Calculated properties

| Formula | Symmetry | Case | Functional | Remark | Highest phonon wavenumber at q = 0 (without LO–TO splitting) [cm-1] | expt. |
|---|---|---|---|---|---|---|
| Ca2Fe2OS2F2 | I4/mmm | - | DFT (r2SCAN) | without LO-TO splitting | 594 | - |
| CaCu2 | Imma | - | MACE-MPA-0 (machine-learned potential) | without LO-TO splitting | 184 | - |
| CaNi2P2 | I4/mmm | - | PET-OMat-S (machine-learned potential) | without LO-TO splitting | 346 | - |
| Mg2AlTaO6 | Fm-3m | - | SevenNet-0 (machine-learned potential) | without LO-TO splitting | 992 | - |
| GeS2 | Fdd2 | - | DFT-PBEsol | without LO-TO splitting | 428 | - |
| Mo3Co3Al2 | R32 | P = 12 GPa | DFT (r2SCAN) | without LO-TO splitting | 371 | - |
| WMo3SSe7 | P3m1 | - | GFN1-xTB (tight binding) | doubtful: it relaxed to a cell whose proportions differ from the given one's by over 8%; without LO-TO splitting | 362 | - |
| ScAsSe3 | P2_1/m | - | DFT-PBEsol | without LO-TO splitting | 280 | - |
| scheelite-type lutetium vanadate | - | (110) biaxial strain, ε = +1.2% | DFT (r2SCAN) | without LO-TO splitting | 842 | unstrained LuVO4 (I41/a): highest zone-centre phonon = 830 cm⁻¹ (Raman) |
| Li2MgCdAs2 | P-4m2 | - | PET-MAD-S 1.6+D3(BJ) (machine-learned potential) | without LO-TO splitting | 379 | - |
| WRu3Co2 | P-6m2 | - | HISS | doubtful; without LO-TO splitting | 263 | - |
| Cs5CuSb2 | R-3m | - | DFT-PBEsol | without LO-TO splitting | 239 | - |
| CsRbLi2I4 | Imm2 | (100) biaxial strain, ε = +1% | DFT-PBEsol | without LO-TO splitting | 325 | - |
| TaIrSi2 | Pmc2_1 | - | PET-OMat-S (machine-learned potential) | without LO-TO splitting | 460 | - |
| Ta5TiCN5 | P3m1 | - | SevenNet-0 (machine-learned potential) | without LO-TO splitting | 657 | - |
| YInO3 | Pnma | +1.6% biaxial strain in the (010) plane | DFT (r2SCAN) | without LO-TO splitting | 600 | unstrained YInO3 (P63cm): highest zone-centre phonon = 611 cm⁻¹ (powder, 295 K, Raman) |
| α-strontium metasilicate | C2/c | - | DFT-PBEsol | without LO-TO splitting | 1122 | - |
| Pb4SSe2Te | R3m | (11-20) biaxial strain, ε = -1.5% | GFN1-xTB (tight binding) | without LO-TO splitting | 275 | - |
| MnPd2In | Fm-3m | - | DFT (r2SCAN) | without LO-TO splitting | 183 | - |
| BaAg2GeSSe3 | P1 | +1% uniaxial strain along [100] | DFT (r2SCAN) | without LO-TO splitting | 364 | - |
| FeMn3B2 | Fmm2 | +2% (001) biaxial strain, out-of-plane dimension fixed | DFT (r2SCAN) | without LO-TO splitting | 594 | - |
| CsCdP | P4/nmm | - | PET-MAD-S 1.6 (machine-learned potential) | without LO-TO splitting | 234 | - |
| CoAuAg2 | R3m | - | DFT-PBEsol | without LO-TO splitting | 228 | - |
| InAl2NAs2 | Imm2 | - | hybrid DFT (HSE06) | without LO-TO splitting | 725 | - |